Simulation summary

* (010) Al₆FeMo surface [C2/m], 5.5 Å film: GGA-PBEsol (remark: doubtful) workfunction 4.48 eV
* Cu2ZrPd [P4/mmm]: PET-OMat-S (machine-learned potential) (remark: doubtful: the cell and its end members may not have kept one structure) formation energy referenced to the Pm-3m phases of CuZr and CuPd -2.879 meV/atom
* Mg3ZnO4 [P21/m], P substituting for O (next to 3 Mg and 3 Zn), 1 in 16: SevenNet-l3i5 (machine-learned potential) substitution energy 5.48 eV
* (110) SiZr₃ surface [P4₂/n], 7.7 Å film: r²SCAN ⟨d_NN⟩ 2.765 Å, separation of the film's two opposite outermost atomic planes 5.768 Å, min. internuclear distance 2.733 Å
* (100) Ag₂GaInSe₄ surface [I-4], 9.0 Å film: GGA-PBEsol electron affinity 5.01 eV
* Ga4P2AsSb [Cm], (010) surface, 10.0 Å film: HSE06@PBE electron affinity 4.01 eV
* (100) TiW₂ surface [Fmmm], 4.7 Å film: GGA-PBEsol ⟨d_NN⟩ 2.547 Å, separation of the film's two opposite outermost atomic planes 3.072 Å, min. internuclear distance 2.509 Å
* Al₂LiRh [Fm-3m], neutral aluminum vacancy (V_{Al}), 32-atom cell, from the pure elements: r²SCAN E_form 2.15 eV
* hexagonal Si₂W [P6₂22], neutral fluorine in an interstitial position (Fᵢ), 27-atom cell, W-rich: r2SCAN+D3(BJ)-ATM+SOC E_form 2.88 eV
* CdSiAs2 [R3m], (11-20) surface, 8.3 Å film: PET-OMat-S (machine-learned potential) E_surf 0.21 J m-2
* Al₂Ga₂GePd [R3m]: GGA-PBE average DOS within approximately ±0.4 eV of the Fermi level 0.323 states/eV per atom
* Mo₂Re₂S₃Se₂Te₃ [Cm]: PBE+D3(BJ) crystal density 8.269 g/cm3, ⟨d_NN⟩ 2.488 Å, lattice parameter a 26.59 Å, cell length b 3.252 Å, c 5.649 Å, lattice parameter β (conventional cell) 99.04 °
* HgMg₃O₆Zn₂ [C2]: PBE+U+D3(BJ) V/N 12.8 Å3/atom
* CdHgS₅Zn₃ [R3m]: Stillinger-Weber (force field) (remark: without LO-TO splitting) highest phonon wavenumber at q = 0 (without LO–TO splitting) 454 1/cm
* (110) CoFe₂Ni surface [P4/mmm], 8.1 Å film: LDA net magnetic moment μ 1.94 Bohr magnetons per atom
* CsPbICl2 [P4/mmm]: PET-OMAD-S (machine-learned potential) V/N 39.7 Å3/atom
* C₂MoTi [R-3m], neutral carbon vacancy (V_{C}), 28-atom cell: GGA-PBE average DOS within approximately ±0.4 eV of the Fermi level 0.382 states/eV per atom
* cubic Laves phase Ir₂Y: LAK average DOS within approximately ±0.4 eV of the Fermi level 0.653 states/eV per atom
* tetragonal perovskite HfO₃Sr: MACE-MPA-0+D3(BJ) (machine-learned potential) V/N 13.7 Å3/atom
* ordered Zn₀.₇₅Cd₀.₂₅O [P-43m]: GGA-PBE transverse sound velocity v_t of the polycrystalline aggregate 2.352 km s⁻¹, Debye temperature from elastic wave velocities 332.9 K
* ordered CaTe₀.₅Se₀.₅ [P4/mmm]: LDA V/N 27.5 Å3/atom
* Ga₂O₄Pb [Ama2]: GGA-PBEsol (remark: doubtful) directional harmonic mean hole mass ⟨1/m_h*⟩⁻¹ 2.354 m₀
* α-Ge: optB88-vdW average DOS within approximately ±0.4 eV of the Fermi level 0.036 states/eV per atom
* Pt2NiPd2 [Cm]: GGA-PBEsol crystal density 15.70 g/cm3, ⟨d_NN⟩ 2.679 Å, lattice parameter a 8.537 Å, cell length b 3.828 Å, c 6.044 Å, lattice parameter β (conventional cell) 134.9 °
* NZr [P6₃/mmc]: GGA-PBE average DOS within approximately ±0.2 eV of the Fermi level 0.264 states/eV per atom
* α-cristobalite SiO2 [P41212]: PET-OMat-S (machine-learned potential) V/N 15.3 Å3/atom [lab value: volume = 14.27 Å³/atom (296 K, diffraction)]
* (0001) rh-In₂O₃ surface, 9.7 Å film: MACE-MPA-0 (machine-learned potential) E_surf 1.13 J m-2
* Sb₂SnTe₄ [R-3m], atomically thin sheet, 1 layer: TPSS directional harmonic mean hole mass ⟨1/m_h*⟩⁻¹ 0.160 m₀
* GaInO₆Sc₂ [R3], cadmium incorporated on the gallium sublattice (Cd_{Ga}), 1 in 4: GGA-PBE (remark: doubtful: it includes the strain energy of another functional's geometry) substitution energy 3.61 eV
* TaCo2Ag [Fm-3m], (110) surface, 8.5 Å film: GGA-PBE average DOS within approximately ±0.2 eV of the Fermi level 0.858 states/eV per atom
* ordered GaSe₀.₅S₀.₅ [P-3m1], atomically thin sheet, 4 layers: vdW-DF-C09 IP 5.46 eV
* (001) Cl₂Ga surface [Pnna], 14.2 Å film: PET-OMat-S (machine-learned potential) E_surf 0.01 J m-2